DFT results

LDA predicts that AlInSc2N4 (P2/m) (-1.5% biaxial strain parallel to (001), zero out-of-plane strain) has a lowest optical phonon at the zone centre (negative if imaginary) of 163.7 cm⁻¹, a mean electronic relative permittivity of 8.371 and a long-wavelength refractive index (mean over directions) of 2.893.
rev-vdW-DF2 predicts that L12 Rh3Ta (Pm-3m) has a lowest optical phonon at the zone centre (negative if imaginary) of 121.1 cm⁻¹.
MEAM (force field) gives AlMg (R-3m) (uniaxial [1-100] strain of -1%) a lowest optical phonon at the zone centre (negative if imaginary) of 159.0 cm⁻¹.
Measurements on unstrained SrTiO3 (cubic perovskite, Pm-3m) find an electronic permittivity of 5.1 (single crystal, ellipsometry). Measurements on unstrained SrTiO3 (cubic, Pm-3m) find a refractive index of 2.409 (at 589 nm, synthetic). Measurements on unstrained SrTiO3 (phase not stated) find a size of the birefringence of 0.001 (single crystal, 99% 18O-substituted, ferroelectric, approximate low-temperature maximum, zero field, rotating analyzer). GGA-PBE predicts that cubic SrTiO3 (Pm-3m) (+1% biaxial strain in the (111) plane) has a lowest optical phonon at the zone centre (negative if imaginary) of -165.9 cm⁻¹, a mean electronic relative permittivity of 6.391, a long-wavelength refractive index (mean over directions) of 2.528 and a birefringence (extraordinary less ordinary index) of -0.012.
r²SCAN gives SnCo2Li (Fm-3m) a lowest optical phonon at the zone centre (negative if imaginary) of 207.8 cm⁻¹.
PET-OMat-S (machine-learned potential) predicts that NiMn2Fe (P4/mmm) (remark: not the ground state) has a lowest optical phonon at the zone centre (negative if imaginary) of 162.4 cm⁻¹.
PET-OMat-S (machine-learned potential) gives NbTa2MnO8 (Imm2) (remark: not the ground state) a lowest optical phonon at the zone centre (negative if imaginary) of 89.92 cm⁻¹.
PET-OMat-S (machine-learned potential) gives ZrCuPb (P63/mmc) a lowest optical phonon at the zone centre (negative if imaginary) of -74.69 cm⁻¹.
SevenNet-l3i5 (machine-learned potential) predicts that ReMoC2Te2 (P2/m) (remark: doubtful: it relaxed to a cell whose proportions differ from the given one's by over 8%) has a lowest optical phonon at the zone centre (negative if imaginary) of -396.9 cm⁻¹.
When unstrained Si3N4 (P63/m) is measured, the electronic permittivity is 4. When unstrained Si3N4 (β, P63/m) is measured, the refractive index is 2.05 (at 589 nm, least principal value). GGA-PBEsol predicts that beta-Si3N4 (P63/m) (biaxially strained by +2.25% in the (11-20) plane) has a lowest optical phonon at the zone centre (negative if imaginary) of 169.6 cm⁻¹, a mean electronic relative permittivity of 4.366 and a long-wavelength refractive index (mean over directions) of 2.090.
PET-OMat-S (machine-learned potential) predicts that BiAuSe2 (R-3m) has a lowest optical phonon at the zone centre (negative if imaginary) of 45.01 cm⁻¹.
PET-OMat-S (machine-learned potential) gives MnGeO3 (R3c) a lowest optical phonon at the zone centre (negative if imaginary) of 155.0 cm⁻¹.
vdW-DF-cx gives a sheet of MgI2 (+0.8% uniaxial strain in its plane, at right angles to a shortest lattice vector) a lowest optical phonon at the zone centre (negative if imaginary) of 62.07 cm⁻¹.
CHGNet 0.3.0 (machine-learned potential) gives an atomically thin sheet of SnZnCl6 a lowest optical phonon at the zone centre (negative if imaginary) of 66.93 cm⁻¹.
GGA-PBEsol predicts that NbP (I41md) (biaxially strained by -3% in the (110) plane) has a lowest optical phonon at the zone centre (negative if imaginary) of 192.9 cm⁻¹.
MACE-MPA-0 (machine-learned potential) predicts that Sn2CoFe (P6/mmm) has a lowest optical phonon at the zone centre (negative if imaginary) of 63.78 cm⁻¹.